PW91 predicts that Ta3Cu (Pm-3m) has a density of states within about 0.2 eV of the Fermi energy of 1.151 states/eV per atom and a mean Fermi velocity ⟨vF⟩ of 3.681 10⁵ m/s. PBE+D3(BJ) predicts that VSeTe (P3m1) has a volumetric mass density of 6.636 g cm⁻³, an average nearest-neighbour interatomic distance of 2.565 Å, a cell length a of 3.413 Å, a lattice parameter c of 25.55 Å and a mean distance d_avg of the 6 nearest atoms from the V site of 2.584 Å. vdW-DF-cx gives ZrPCl (P-4m2) (at 2 GPa) a hole effective mass (harmonic mean over directions) of 0.938 m_0. PET-OMat-S (machine-learned potential) gives Mn3CuAs2 (P4mm) (uniaxial strain ε = +1.2% along [110]) a V/N of 14.0 Å³ per atom. PET-OMat-S (machine-learned potential) predicts that Mg3SeTe2 (C222) has a Voigt–Reuss–Hill shear modulus of 16.50 GPa, a Young's modulus (Voigt–Reuss–Hill average) of 43.77 GPa, a Poisson's ratio (Hill) of 0.326, an aggregate compressional wave velocity VP of 3.995 km s⁻¹, a transverse elastic wave velocity in the polycrystal of 2.030 km s⁻¹ and a θD from the mean sound velocity of 222.7 K. PET-MAD-S 1.6 (machine-learned potential) gives SrTaNO2 (C2/m) a bulk modulus of 164 GPa. AM05 gives InAl5Sb6 (P31m) (-1.2% biaxial strain in the (10-10) plane) a V/N of 30.0 Å³ per atom. LAK predicts that cubic CsPbBr3 (uniaxial strain ε = -3% along [110]) has a V/N of 42.7 Å³ per atom. In experiments on unstrained CsPbBr3 (Pm-3m), the volume is 40.45 Å³/atom (diffraction). GGA-PBEsol gives AgFeF4 (Cmmm) (uniaxially strained by -1.5% along [100], zero transverse strain) a magnetic moment of 0.00 μB per atom. MACE-MPA-0 (machine-learned potential) gives HgZnSSe (Pmm2) (constrained to the CdZnSSe lattice) a Voigt–Reuss–Hill shear modulus of 17.78 GPa, a Young's modulus (Voigt–Reuss–Hill average) of 48.27 GPa, a Poisson's ratio (Hill) of 0.357, an aggregate compressional wave velocity VP of 3.567 km s⁻¹, a transverse elastic wave velocity in the polycrystal of 1.680 km s⁻¹ and a θD from the mean sound velocity of 192.9 K. B3LYP gives ZrSi3O8 (Cmmm) a calculated Eg of 5.12 eV. GGA-PBEsol gives rock-salt VN a volumetric mass density of 6.370 g cm⁻³, an average nearest-neighbour interatomic distance of 2.038 Å, a cell length a of 4.076 Å and a mean distance d_avg of the 6 nearest atoms from the V site of 2.038 Å. When it is measured, the density is 6.102 g/cm³ (NaCl type, X-ray density) and a = 4.14 Å (cF8). GGA-PBE gives GaAl2As3 (Cmcm) (under an applied pressure of 8 GPa) a V/N of 20.5 Å³ per atom. PET-OMAD-S (machine-learned potential) gives monoclinic ZrO2 (-1.5% biaxial strain parallel to (001)) an energy difference ΔE with respect to the unstrained lattice of 6.331 meV/atom and an average in-plane stress (tensile positive) of -5.640 GPa. RPBE+D3 gives CeZn5 (P6/mmm) a magnetic moment of 0.13 μB per atom. GGA-PBE predicts that SnCO4 (I-4) (remark: without LO-TO splitting) has an ω_max(Γ) of 946 1/cm. HSE06@PBE gives AlNbO4 (P-4m2) a calculated minimum direct energy gap of 4.323 eV. GGA-PBEsol predicts that Ga3NPAs (P3m1) has a volumetric mass density of 5.094 g cm⁻³, an average nearest-neighbour interatomic distance of 2.179 Å, a cell length a of 3.684 Å, a lattice parameter c of 9.126 Å and a mean first-shell distance at the Ga site of 2.260 Å. GGA-PBE gives Hf2ZrSi3O12 (P1) (remark: doubtful: it includes the strain energy of another functional's geometry) a heat of formation of -3.08 eV/atom. LDA predicts that SnS2 (I-42d) (remark: doubtful: it includes the strain energy of another functional's geometry) has a heat of formation of -0.38 eV/atom. Measurements on SnS2 (P-3m1) find a formation enthalpy of -154 kJ/mol (298 K). MS2 gives orthorhombic MgSiN2 (Pna21) (+2% uniaxial strain along [100]) an average electron effective mass of 0.34 m_0. HSEsol predicts that BaCd2CTe (P3m1) has a calculated Eg of 0.52 eV. GGA-PBEsol predicts that Cd2SSe (P4/mmm) (uniaxial strain ε = -1.6% along [001]) has an energy difference ΔE with respect to the unstrained lattice of 1.922 meV/atom and an applied uniaxial stress (σ > 0 for tension) of -1.667 GPa. PBE0 gives cubic BaZrO3 (Pm-3m) (+1% biaxial strain in the (110) plane) a calculated minimum direct energy gap of 5.561 eV. In experiments on unstrained BaZrO3 (cubic perovskite, Pm-3m), the smallest direct gap is 5.3 eV (Γ-Γ).